CsTlClBr in P4mm, No. 99, (110) facet, d_slab = 13.7 Å / PBE / electron affinity 1.9 eV
K3TaO8 in I-42m, No. 121, Rb substitutional on K (4-fold site), substitution level 1/6 / r2SCAN / lattice constant a 6.866 Å / lattice constant c 7.781 Å / mean distance from the doped site to its 4 nearest neighbours 2.769 Å / change in volume per atom 1.794 %
TaMoN2 in P-3m1, No. 164 / r2SCAN / energy of formation -0.8 eV per atom
Hf2ZrSe6 in P-31m, sheet, 4 layers / LDA / calculated band gap 0.2 eV
rutile-type silica, (110) facet, d_slab = 14.8 Å / HSE06@PBE / electron affinity 3.3 eV [experiment: SiO2 (amorphous): electron affinity = 0.9 eV (298 K)]
Hf2ZrS4Se2 in C2/m, No. 12, As substitutional on Se, 16.7% As doping / r2SCAN+D3(BJ) / lattice constant a 13.42 Å / lattice constant b 3.666 Å / lattice constant c 8.697 Å / mean distance from the doped site to its 3 nearest neighbours 2.661 Å / change in volume per atom -1.453 %
cobalt aluminate spinel, neutral Co vacancy defect, 56-atom host supercell / PBE / net spin moment of the cell 2.927 μB / largest spin moment on one atom 2.670 μB
YScN2 in P4/mmm, No. 123, (110) facet, d_slab = 11.7 Å / PBEsol / mean distance to the nearest neighbour 2.261 Å / distance between the film's outermost nuclei 9.454 Å / shortest distance between two atoms 2.144 Å
ordered MoS1.5Te0.5 in P3m1, No. 156, neutral interstitial Cu atom, 24-atom host supercell / PBE+D3(BJ) / largest shift of a host atom 0.232 Å
YScInN3 in I4mm, No. 107, neutral Sc vacancy defect, 30-atom host supercell / r2SCAN (remark: doubtful: the moment doesn't fit the electron count, so bands are partly filled on this k-mesh) / calculated widest gap near the Fermi level 1.498 eV / calculated gap between filled and empty levels 0.000 eV
ZnAl2O4 in I41/amd, Sb substituting for Zn, 1 in 4 / PBEsol (remark: doubtful) / substitution energy 5.4 eV
TiCu, (11-20)-oriented slab, approximately 8 Å thick / PBE / density of states within about 0.2 eV of the Fermi level 1.212 states/eV per atom
Co2NiSi6 in P-3m1 / PBEsol / volume 13 Å³ per atom
Nb in Im-3m, (110) surface, 18.7 Å film / PBE / work function 4.5 eV [experiment: work function = 4.63 eV ((110) face)]
CuPt-ordered InAlP2 in R3m, (11-20) surface, 8.1 Å film / PBE / electron affinity 4.0 eV
Sr4H4BrCl3 in I4mm, No. 107 / PET-OMat-S (machine-learned potential) / shear modulus (Hill average) 22.16 GPa / Young's modulus (Hill average) 55.14 GPa / highest zone-centre vibration of the computed cell 946.3 cm⁻¹ / energy of mixing from SrHBr and SrHCl in the P4/nmm structure 5.177 meV/atom / Poisson's ratio (Hill average) 0.244 / longitudinal speed of sound in a polycrystal 4.247 km/s
9R-zinc sulphide / PET-MAD-S 1.6 (machine-learned potential) / energy of formation -1.0 eV per atom [experiment: ZnS (phase not stated): formation enthalpy = -205.98 kJ/mol (298.15 K)]
GeSiN2O in Cc / PBE+D3(BJ) / calculated band gap 3.6 eV
In2AlP3 in Imm2, No. 44, (010) facet, d_slab = 6.1 Å / HSE06@PBE / electron affinity 4.4 eV
ordered Sn0.5Si0.5O2 in Cmmm, No. 65, Cl substitutional on O (4-fold site), substitution level 1/16 / PBE+D3 (remark: doubtful: it includes the strain energy of another functional's geometry) / substitution energy 2.6 eV
CaNi2As2 in I4/mmm, (100) surface, 6.2 Å film / PBE / density of states within about 0.2 eV of the Fermi level 0.565 states/eV per atom
PtNiSi2 in Pmc21, No. 26, (010) facet, d_slab = 5.9 Å / r2SCAN / surface energy 2.2 J/m²
ordered Mg0.25Cd0.25Zn0.5S in Amm2, No. 38, Bi substitutional on Mg, substitution level 1/4 / PBEsol (remark: doubtful: the moment doesn't fit the electron count, so bands are partly filled on this k-mesh) / net spin moment of the cell 0.889 μB / largest spin moment on one atom 0.191 μB
Au2Al, (001)-oriented slab, t ≈ 9 Å, outermost Au atoms replaced with In / revPBE (remark: doubtful) / density of states within about 0.2 eV of the Fermi level 0.419 states/eV per atom
beta-NbNO / PBEsol / energy of formation -1.9 eV per atom
Sb2SeSI2 in Pmc21, No. 26 / PBE+D3(BJ) / mean electron mass 0.33 electron masses
ordered Mg0.5Cd0.5SnO3 in R3, No. 146, Al substitutional on Mg, substitution level 1/4 / PBEsol / lattice constant a 5.410 Å / lattice constant c 14.26 Å / mean distance from the doped site to its 6 nearest neighbours 1.998 Å / change in volume per atom -0.696 %
cubic sodium thioantimonate, (001) facet, d_slab = 14.2 Å / PBEsol / ionization potential 6.1 eV
ruthenium(III) bromide in P63/mcm, No. 193, neutral Ru interstitial, 24-atom simulation cell, +1.2% equibiaxial strain parallel to (0001) / r2SCAN+rVV10 (remark: doubtful) / density of states within about 0.4 eV of the Fermi level 0.320 states/eV per atom
wurtzite cadmium sulphide in P63mc, No. 186, (11-20) facet, d_slab = 6.2 Å / HSE06@PBE / calculated band gap 3.0 eV [experiment: bulk CdS (wurtzite, P63mc): band gap = 2.42 eV (at Γ)]
CsMnP in P4/nmm, No. 129, (100) facet, d_slab = 7.6 Å / PBEsol / calculated band gap 0.0 eV
In6P3Sb2As in Cm, (010) surface, 6.5 Å film / PW91 / ionization potential 4.9 eV